[r2SCAN] BiNiO3 (R3c), spins ferromagnetic (remark: doubtful: it includes the strain energy of another functional's geometry): formation energy from the elements = -1.13 eV per atom
[PBE] CsCl-type KI: calculated electronic band gap = 3.26 eV [experimental value: KI (rocksalt, Fm-3m): band gap 6.2 eV]
[PET-OMat-S (machine-learned potential)] rhombohedral AlCu₂Ir (R3m, no. 160): formation energy from the elements = -0.24 eV per atom
[AM05] tetragonal PdPt₃Fe₁₂ (I4/mmm, no. 139) (remark: doubtful: it includes the strain energy of another functional's geometry): formation energy from the elements = -0.01 eV per atom